Computed values

compound  symmetry  case  theory  remark  result  lab value
Nb4GaSi  I422  -  PBEsol  -  formation energy -0.46 eV/atom  -
trigonal Ru2NiAl3  No. 164  at a pressure of 5 GPa  r2SCAN  -  lowest optical phonon at the zone centre (negative if imaginary) 202.5 cm⁻¹  -
CaPb2Te3  Immm  -  evGW@r2SCAN  -  calculated band gap 1.57 eV  -
cubic Ba2GaNbO6  No. 225  (111) plane strained biaxially by +1.5%  r2SCAN  -  calculated band gap 3.64 eV  -
monoclinic SrBiBS4  No. 12  (100) plane strained biaxially by +2.4%  HSE06  -  calculated smallest direct gap 2.773 eV  -
monoclinic Sc2Si2S7  No. 12  -  r2SCAN  without LO-TO splitting  highest zone-center phonon frequency 550 cm-1  -
rhombohedral Ca2HgO3  No. 166  -  mBJ  -  calculated smallest direct gap 3.821 eV  -
orthorhombic TiVSi2  No. 26  -  PBEsol  -  elastic Debye temperature 645.7 K  -
orthorhombic Al3As2N  No. 36  -  LDA  -  hole mass (harmonic mean over directions) 0.491 m_e; energy of mixing from AlN and AlAs in the P63mc structure 122.6 meV/atom  -
monoclinic KCd2InTeSe3  No. 8  -  MACE-MPA-0 (machine-learned potential)  -  elastic Debye temperature 129.2 K  -
orthorhombic ordered Sc0.5Al0.5N  No. 26  -0.75% axial strain in the [010] direction  HSE06  -  calculated smallest direct gap 3.467 eV  -
orthorhombic VWIrCu  No. 47  -  PBEsol  -  formation energy -0.08 eV/atom  -
MgZnHgO3  P2/m  -  WC  -  calculated smallest direct gap 0.845 eV  -
MoSi2  P4/mmm  -  HSE06  -  volume 15.6 Å³/atom  MoSi2 (I4/mmm): volume = 13.42 Å³/atom (diffraction)
hexagonal MnAl2Si  No. 194  -  r2SCAN  -  lattice constant a 3.970 Å; lattice constant c 7.945 Å; density 4.196 g/cm³; mean distance to the nearest neighbour 2.456 Å  -
rhombohedral ordered Sn0.2Si0.3Ge0.5  No. 160  -  HSE06  -  mean electron effective mass 0.14 m_e  -
monoclinic Sr2ZnCdO2Se2  No. 8  -  SevenNet-0 (machine-learned potential)  -  volume 23.1 Å³/atom  -
Al4P3Sb  Amm2  -3.6% uniaxial strain along [100]  r2SCAN  -  lattice constant a 3.847 Å; lattice constant b 8.004 Å; lattice constant c 11.48 Å; density 3.031 g/cm³; mean distance to the nearest neighbour 2.394 Å; shortest distance from P to its first shell of neighbours 2.355 Å  -
tetragonal In4N2PAs  No. 82  -  PBEsol  -  volume 20.3 Å³/atom  -
tetragonal MgS  No. 136  at a pressure of 2 GPa  HSE06+BSE  -  refractive index at 589 nm with excitons 2.196  MgS (B1, Fm-3m) at ambient pressure: refractive index = 2.271 (at 589 nm)
monoclinic SnSi4O9  No. 5  -  MACE-MPA-0 (machine-learned potential)  without LO-TO splitting  highest zone-center phonon frequency 1043 cm-1  -
tetragonal LaBiO2Te  No. 107  -  r2SCAN  -  lowest optical phonon at the zone centre (negative if imaginary) 39.81 cm⁻¹  -
tetragonal VIr2Zn  No. 123  at a pressure of 4 GPa  PET-MAD-S 1.6 (machine-learned potential)  without LO-TO splitting  highest zone-center phonon frequency 309 cm-1  -
tetragonal Rb2NbSeCl5  No. 107  -  r2SCAN+D3(BJ)  -  lowest optical phonon at the zone centre (negative if imaginary) 23.73 cm⁻¹; mean electronic relative permittivity 3.514; long-wavelength refractive index (mean over directions) 1.875  -
tetragonal Hf5In  No. 123  -  N12  -  density of states within about 0.2 eV of the Fermi level 1.288 states/eV per atom  -
Sn8SSe3Te4  R-3m  -  PBEsol  -  shear modulus (Hill average) 30.30 GPa; Young's modulus (Hill average) 76.46 GPa; elastic constant C11 93.20 GPa; elastic constant C12 27.50 GPa; elastic constant C13 41.68 GPa; elastic constant C33 73.08 GPa  -
orthorhombic HfTaN  No. 65  -  HSE06  -  formation energy -1.07 eV/atom  -
trigonal Fe2Co3Ge  No. 164  -1% axial strain in the [0001] direction  HSE06  -  density of states within about 0.2 eV of the Fermi level 0.113 states/eV per atom; spin polarisation near the Fermi level 99.46 %; largest spin moment on one atom 3.314 μB; energy relative to the unstrained cell 1.392 meV/atom; uniaxial stress, positive in tension -3.788 GPa  -
trigonal HgCd2Zn3Te6  No. 156  -  PET-OMat-S (machine-learned potential)  -  formation energy -0.40 eV/atom  -
Nowotny–Juza LiZnN  -  -  GLLB-SC  -  calculated smallest direct gap 1.481 eV  band gap = 1.98 eV (photoacoustic spectroscopy)
tetragonal W2SiP  No. 99  -  r2SCAN-L  -  volume 14.1 Å³/atom  -
ScAgZnAl  F-43m  -  MACE-MPA-0 (machine-learned potential)  -  shear modulus (Hill average) 28.10 GPa; Young's modulus (Hill average) 75.88 GPa; elastic constant C11 99.87 GPa; elastic constant C12 76.75 GPa; elastic constant C44 50.17 GPa; Poisson's ratio (Hill average) 0.350  -